First-principles data

crystal; symmetry; case; functional; remark; result; experimental value
NiCr2Se4; #12; temperature: 300 K; r2SCAN; -; "phonon thermal conductivity (κph) 4.4 W/m-K; lattice contribution to thermal conductivity in the isotopically pure limit 4.5 W/m-K; phonon thermal conductivity for a grain size of 100 nm 3.4 W/m-K; lattice contribution to the thermal diffusivity 2.1 mm²/s; constant-volume heat capacity 2.07 MJ/(m³ K); heat-capacity-weighted relative anharmonic linewidth (% of phonon frequency) 1.3"; -
LaMg2NbN4; #31; -; r2SCAN; -; "per-axis rms displacement of La atoms from equilibrium at 0 K 0.036 Å; per-axis rms displacement of Mg atoms from equilibrium at 0 K 0.051 Å; per-axis rms displacement of Nb atoms from equilibrium at 0 K 0.032 Å; per-axis rms displacement of N atoms from equilibrium at 0 K 0.056 Å"; -
SrMgNiF6; #163; -; HSE06; -; "high-frequency dielectric constant ε∞ 2.04; refraction index 1.43; n_max − n_min 0.010; below-bandgap Fresnel reflectance 0.031; electronic contribution to the polarizability 7.62 Å³ per formula unit"; -
Ca4N2S; #63; p-type transport; r2SCAN with spin–orbit coupling; -; "(S²σ/τ)_max at T = 300 K 9.2 ×10¹⁰ W/(m K² s); (S²σ/τ)_max at T = 600 K 19 ×10¹⁰ W/(m K² s); (S²σ/τ)_max at T = 900 K 25 ×10¹⁰ W/(m K² s)"; -
Zr3O; #155; -; r2SCAN; -; "percent expansion of the a axis for 1% volume expansion 0.34; percentage lattice strain Δc/c at 1% volume dilatation 0.33"; -
La5AgSe8; #82; -; r2SCAN with spin–orbit coupling; -; "intrinsic electrical conductivity in the a direction divided by the relaxation time at 900 K 0.00026 ×10¹⁸ per Ω m s; intrinsic σ/τ along c at 900 K 8.4e-05 ×10¹⁸ per Ω m s"; -
Ba5Re3O15Br; #185; -; r2SCAN; signs depend on the cell's orientation; "piezoelectric matrix element e15 (stress-charge form) -0.24 C m⁻²; piezoelectric matrix element e31 (stress-charge form) 0.05 C m⁻²; piezoelectric matrix element e33 (stress-charge form) -0.47 C m⁻²"; -
YOF; #14; -; r2SCAN; -; volume 14.2 Å^3/atom; YOF (R-3m): volume = 13.10 Å³/atom (diffraction)
ordered Mg0.5Cd0.5Se; #156; -; r2SCAN; -; "dimensionless Fröhlich hole–LO-phonon coupling strength 1.4; Fröhlich coupling constant αe 0.58"; -
InPSeS3; #1; -; r2SCAN+rVV10 and r2SCAN; -; "frequency of the most intense Raman mode 212 cm^-1; area percentage of the strongest Raman peak 22; absolute Raman scattering efficiency of the strongest line 1500 ×10⁻⁹ per cm per sr; Raman scattering efficiency integrated over the whole spectrum 6800 ×10⁻⁹ per cm per sr; directionally averaged high-frequency permittivity 5.63"; -
anti-Ruddlesden-Popper Sr4Sb2O; I4/mmm; holes; r2SCAN with spin–orbit coupling; -; "Seebeck coefficient at 900 K and a carrier concentration of 1e+18 cm⁻³ 610 μV/K; Seebeck coefficient at 900 K and a carrier concentration of 1e+19 cm⁻³ 416 μV/K; Seebeck coefficient at 900 K and a carrier concentration of 1e+20 cm⁻³ 225 μV/K; Seebeck coefficient at 900 K and a carrier concentration of 1e+21 cm⁻³ 74 μV/K"; -
MgPtF6; #148; temperature: 300 K; r2SCAN; -; "median MFP of heat-carrying phonons 36 nm; median vg of heat-carrying phonons 2.8 km s⁻¹; thermal-conductivity-weighted median phonon lifetime 13 ps"; -
Sr2MgRhO6; #87; -; r2SCAN; -; theoretical minimum direct band gap 0.29 eV; -
SrSnN2; #122; -; r2SCAN; without LO-TO splitting; highest phonon wavenumber at q = 0 (without LO–TO splitting) 676 cm^-1; -
Lu2Ru2O7; Fd-3m; -; r2SCAN; -; "per-axis rms displacement of Lu atoms from equilibrium at 298 K 0.075 Å; per-axis rms displacement of Ru atoms from equilibrium at 298 K 0.051 Å; per-axis rms displacement of O atoms from equilibrium at 298 K 0.073 Å"; -
L12 TiZn3; #221; -; r2SCAN; -; "average self-force constant of Ti 154 N/m; average self-force constant of Zn 83 N/m"; -
Rb2PtTe2; #71; -; r2SCAN+rVV10 and r2SCAN; -; "band center of the strongest IR absorption 181 cm^-1; integrated IR intensity (strongest peak) 52.7 km/mol; total intensity of the IR-active modes 198 km/mol; maximum polar-mode LO frequency ωLO 185 cm^-1"; -
half-Heusler VCoGe; -; -; r2SCAN; signs depend on the cell's orientation; bare electronic contribution to r41 -0.91 pm/V; -
PbSnTe2; R-3m; electrons; HSE06 with spin–orbit coupling; -; "maximum S²σ/τ at 300 K for abs(S) ≥ 100 μV/K 3.6 ×10¹⁰ W/(m K² s); maximum S²σ/τ at 600 K for abs(S) ≥ 100 μV/K 25 ×10¹⁰ W/(m K² s)"; -
AuIn5Te8; #5; -; r2SCAN+rVV10 and r2SCAN; -; stiffness matrix element C46 -0.2 GPa; -
Ca3SnH2; #63; temperature: 300 K; r2SCAN; -; "intragrain lattice thermal conductivity along a for a grain size of 100 nm 1.6 W/m-K; lattice contribution to the thermal conductivity along b within one grain of size 100 nm 1.3 W/m-K; intragrain lattice thermal conductivity along c for a grain size of 100 nm 2.4 W/m-K"; -
RbOH; Cmc21; electrons; r2SCAN with spin–orbit coupling; -; "(S²σ/τ)_max at T = 300 K 2.7 ×10¹⁰ W/(m K² s); (S²σ/τ)_max at T = 600 K 7.4 ×10¹⁰ W/(m K² s); (S²σ/τ)_max at T = 900 K 13 ×10¹⁰ W/(m K² s)"; -
YPSe3S; #2; p-type transport; r2SCAN with spin–orbit coupling; -; "Seebeck coefficient at 300 K and a carrier concentration of 1e+18 cm⁻³ 609 μV/K; Seebeck coefficient at 300 K and a carrier concentration of 1e+19 cm⁻³ 411 μV/K; Seebeck coefficient at 300 K and a carrier concentration of 1e+20 cm⁻³ 220 μV/K; Seebeck coefficient at 300 K and a carrier concentration of 1e+21 cm⁻³ 74 μV/K"; -
SrCaZnN2; #107; -; r2SCAN; -; "high-frequency dielectric constant ε∞ 5.70; ionic dielectric constant ε_ion 12.5; refraction index 2.39; n_max − n_min 0.434; below-bandgap Fresnel reflectance 0.168; electronic contribution to the polarizability 12.8 Å³ per formula unit"; -
BaBi2O4; C2/m; -; r2SCAN+rVV10; -; "F_vib(50 K) 46 meV/atom; F_vib(100 K) 42 meV/atom; F_vib(200 K) 24 meV/atom; F_vib(298 K) -2 meV/atom; F_vib(600 K) -124 meV/atom; F_vib(1000 K) -342 meV/atom"; -
Te2Se; #160; -; r2SCAN with spin–orbit coupling; The undoped crystal's own electrons and holes change the coefficient by 10 μV/K or more up to 10¹⁹ per cm³ at 600 K and up to 10²⁰ at 900 K, and the second set's often at heavier doping and lower temperature too. Those values, of which some even have their sign reversed, hang on the gap, and on giving electrons and holes the same relaxation time. r2SCAN usually makes a gap too narrow. HSE06 gives these bands a gap of 0.41 eV; "intrinsic electrical conductivity in the a direction divided by the relaxation time at 300 K 0.0052 ×10¹⁸ per Ω m s; intrinsic electrical conductivity in the a direction divided by the relaxation time at 600 K 0.40 ×10¹⁸ per Ω m s; intrinsic electrical conductivity in the a direction divided by the relaxation time at 900 K 2.5 ×10¹⁸ per Ω m s; intrinsic σ/τ along c at 300 K 0.0030 ×10¹⁸ per Ω m s; intrinsic σ/τ along c at 600 K 0.22 ×10¹⁸ per Ω m s; intrinsic σ/τ along c at 900 K 1.3 ×10¹⁸ per Ω m s"; -
AgMnInTe3; Cm; -; r2SCAN+rVV10 and PBEsol+U; -; maximum polar-mode LO frequency ωLO 210 cm^-1; -
ordered MoTe0.5Se1.5; #156; -; r2SCAN+rVV10; -; "per-axis rms displacement of Mo atoms from equilibrium at 0 K 0.032 Å; per-axis rms displacement of Te atoms from equilibrium at 0 K 0.033 Å; per-axis rms displacement of Se atoms from equilibrium at 0 K 0.037 Å"; -
Mo2OF8; #12; -; r2SCAN+U+rVV10; has imaginary modes; "largest imaginary phonon frequency -181 cm^-1; phonon cutoff frequency 760 cm^-1; highest Γ-point LO phonon wavenumber 756 cm^-1"; -
CsCd(NO2)3; R3; -; r2SCAN; -; "maximum longitudinal piezoelectric stress coefficient 0.10 C m⁻²; longitudinal piezoelectric d constant maximised over direction 3.5 pC/N; largest shear piezoelectric strain coefficient 6.9 pC/N; absolute value of the hydrostatic piezoelectric charge coefficient 0.9 pC/N; longitudinal g_max 61.5 mV m/N; maximum piezoelectric coupling k² for the thickness mode 0.3 %"; -
SrCeN2; R-3m; -; r2SCAN; -; maximum polar-mode LO frequency ωLO 510 cm^-1; -
melilite-type La2Be2GeO7; -; -; r2SCAN; signs depend on the cell's orientation; "ionic contribution to the Pockels coefficient r41 -0.18 pm/V; ionic contribution to the Pockels coefficient r63 -0.11 pm/V"; -